{"compound": "wurtzite boron monophosphide", "space_group": "P63mc", "method": "DFT-LDA", "lattice parameter a [Å]": 3.164, "unit-cell parameter c [Å]": 5.250}
{"compound": "orthorhombic PdSe5Ta2", "space_group": "Cmcm", "system": "nanosheet, 2-layer", "method": "r²SCAN+D3(BJ)", "cleaving energy [J m-2]": 0.42}
{"compound": "tetragonal lead(II) titanate", "system": "N at the O position (NO) (2-fold site), on 1 of 18 sublattice sites", "method": "optB88-vdW", "net spin magnetic moment per cell [μ_B]": 1, "maximum spin magnetic moment on a single atom [μ_B]": 0.574}
{"compound": "orthorhombic PdPtSi2", "space_group": "Pmc21", "method": "MACE-MPA-0 (machine-learned potential)", "lowest q = 0 optical phonon frequency ν_opt (minus sign if imaginary) [1/cm]": 45.65}
{"compound": "Cu2Sb-type manganese aluminum germanide", "method": "DFT-LDA", "D(E) averaged from about 0.2 eV below to about 0.2 eV above EF [states/eV per atom]": 0.635, "DOS spin polarization near EF [%]": -62.63, "maximum spin magnetic moment on a single atom [μ_B]": 1.627, "measured": "ordered moment = 1.4 μB (powder, for Mn, neutron diffraction)"}
{"compound": "monoclinic ordered In0.5Ga0.5Se", "space_group": "Cm", "system": "nanosheet, 2-layer", "method": "PBE+D3(BJ)", "cleaving energy [J m-2]": 0.32}
{"compound": "tetragonal BaMn2P2", "space_group": "I4/mmm", "system": "(101) surface plane, 3.6-Å-thick slab", "method": "DFT (PBEsol)", "magnetization M [μ_B/atom]": 1.19}
{"compound": "MnCoB4", "space_group": "Pmm2", "system": "Ga substituting for Co, 1 in 4", "method": "DFT (PBEsol)", "lattice parameter a [Å]": 2.799, "b-axis lattice constant [Å]": 4.428, "unit-cell parameter c [Å]": 3.791, "average distance from the dopant site to its 8 nearest neighbors [Å]": 2.187, "volumetric strain based on volume per atom [%]": 3.025}